Computed values

GGA-PBE run on tetragonal beryllium orthosilicate (I-4) finished: volume = 9 Å³/atom; vs expt.: Be2SiO4 (R-3): volume = 8.82 Å³/atom (diffraction)
r²SCAN run on orthorhombic lanthanum rhodium telluride LaRhTe (Pnma) finished: volume = 25 Å³/atom
r²SCAN run on hexagonal potassium ruthenium oxide KRuO₃ (P6₃/mmc) finished: volume = 13 Å³/atom
GGA-PBE run on orthorhombic Ca₄Be₅B₂N₈ (Cmm2), without spin polarization finished: volume = 11 Å³/atom